First-principles data

r2SCAN gives tetragonal CaCo2Ge2 (calcium cobalt germanide) in I4/mmm a density of 6.324 g/cm³, a mean distance to the nearest neighbour of 2.468 Å, a lattice constant a of 3.935 Å, a lattice constant c of 10.28 Å and a mean distance from the Ge site to its 4 nearest neighbours of 2.310 Å. Measurements on CaCo2Ge2 (I4/mmm) find a = 4, c = 10.33 Å.
HSE06 gives monoclinic ScInAl2N4 (scandium indium aluminum nitride) in C2/m a calculated band gap of 3.2 eV.
rVV10 gives trigonal WMo2S2Se2Te2 in P3m1 (P3m1 order with 0% unlike pairs) a volume of 22 Å³/atom.
SCAN+rVV10 gives trigonal TlNiInF6 (thallium nickel indium fluoride) in P312 a volume of 17 Å³/atom.
PBEsol gives orthorhombic Ba3CaTe2Se2 in Ima2 a volume of 36 Å³/atom.
HSE06 gives orthorhombic Zr3Pt intermetallic in Cmcm a calculated band gap of 0.0 eV.
LDA gives ScRhCoGe in F-43m (at 15 GPa) a volume of 13 Å³/atom.
vdW-DF3-opt1 predicts that tetragonal CsRbCa2Sb2 (cesium rubidium calcium antimonide) in P4mm (on the lattice of CsRbCa2Bi2) (remark: doubtful) has a hole mass (harmonic mean over directions) of 2.767 m_e.
r2SCAN predicts that tetragonal Ba2SrSn2O7 (barium strontium tin oxide) in I4/mmm (at 10 GPa) has a volume of 14 Å³/atom.
r2SCAN gives M'-type YTaO4 (+1.2% shear strain between [100] and [010]) an energy relative to the unstrained cell of 0.410 meV/atom and a shear stress of 0.891 GPa.
WC predicts that trigonal ZrCo2Sb2 (zirconium cobalt antimonide) in P-3m1 has a density of states within about 0.2 eV of the Fermi level of 0.803 states/eV per atom.
PBEsol gives Fe2ZnAl in I4/mmm (spins alternating (110) planes) a density of states within about 0.4 eV of the Fermi level of 0.853 states/eV per atom, a spin polarisation near the Fermi level of 10.85 %, a largest spin moment on one atom of 2.035 μB and an energy relative to the ferromagnetic start of 94.54 meV per Fe atom.